Computed values

Compound  Symmetry  System  Method  Result  lab value
ordered Cs1.75Rb0.25PdI6  Fmm2  -  HSEsol  calculated band gap 1.38 eV  -
La6Ga11TaO28  C2  ion: Bi3+, site: La2  r²SCAN with spin-orbit coupling, ΔSCF scaled to measurement  energy of Bi³⁺'s A band in absorption 4.146 eV  -
LaSbTe  P4/nmm  -  DFT (r2SCAN)  energy of formation -1.48 eV/atom  -
orthorhombic lanthanum lutetium oxide  -  -  r²SCAN+U ΔSCF, scaled to measurement  energy of Ce³⁺'s lowest 4f-5d absorption 3.84 eV; energy of Ce³⁺'s 5d-4f emission 3.35 eV  -
Ti4MoGe3  I4/mcm  O_i  DFT (r2SCAN)  binding energy of one added O atom 2.68 eV; volume that one added O atom takes up 9.8 Å³; change of the cell's net moment with one O atom added 0.00 μB  -
ScWB4  Immm  -  DFT (r2SCAN)  density 8.31 g/cm³; energy above competing phases 58 meV/atom; cohesive energy 6.80 eV/atom; states at Fermi level 0.27 per eV per atom  -
Ni2Zn3Ge  Fd-3m  -  r²SCAN+rVV10  bulk modulus 146 GPa  -
C11b tungsten silicide  -  -  DFT (r2SCAN)  elongation of the equilibrium shape 1.15; flatness of the equilibrium shape 1; share of the equilibrium shape on its main form of face 42 %; mean surface energy of the equilibrium shape 2.43 J/m²; formation energy of a 5 nm particle -0.056 eV per atom; sphericity of the equilibrium shape 0.96  -
AlSi2P  I-42d  -  hybrid DFT (HSE06)  energy of formation -0.01 eV/atom  -
Gd5Y3O12  I212121  -  r²SCAN (on a learned potential's structures, which DFT didn't relax again where its forces were small, with any size correction from that potential's own relaxations)  migration barrier for interstitial Cu along the easiest path 0.991 eV  -
BaAg3Te3  Immm  -  r²SCAN+rVV10  net moment 0.00 μB/atom  -
CdSnSbAs  Cc  -  r²SCAN+rVV10  energy of the cheapest swap of two unlike atoms 0.06 eV  -
Mn2RhPb3  Cmmm  -  DFT (r2SCAN)  net moment 0.00 μB/atom  -
Mn8Co  I4/mmm  -  DFT (r2SCAN)  energy of formation -0.04 eV/atom  -
tetragonal Ru2Ge3  -  Fe_i  DFT (r2SCAN)  binding energy of one added Fe atom -2.18 eV; volume that one added Fe atom takes up 11.0 Å³; change of the cell's net moment with one Fe atom added 2 μB  -
Mg2In2S5  P3m1  -  r²SCAN+rVV10  density 3.63 g/cm³; energy above competing phases 106 meV/atom; cohesive energy 3.79 eV/atom  -
HfZr2N2  C2/m  neutral V_N  DFT (r2SCAN)  change of the net moment by a vacancy 0.00 μB  -
ZrCoBi  F-43m  -  DFT (r2SCAN)  net moment 0.00 μB/atom  -
ordered BaZr0.25Ti0.75O3  I4mm  -  DFT (r2SCAN)  volume 13.4 Å³/atom  -
InGeO3  P-31m  -  r²SCAN+rVV10  net moment 0.00 μB/atom  -
TaNi2Al5  I4/mmm  -  DFT (r2SCAN)  net moment 0.00 μB/atom  -
Mn2RhGe3(001) slab  Cmmm  -  BEEF-vdW, on RPBE's structures  adsorption energy of O by BEEF-vdW -0.12 eV  -
BaCuSb(10-10) slab  P63/mmc  -  DFT (r2SCAN)  surface energy 0.61 J/m2  -
D022 TaGa3  -  -  DFT (LDA)  volume 15.0 Å³/atom  volume 16.05 Å³/atom (diffraction)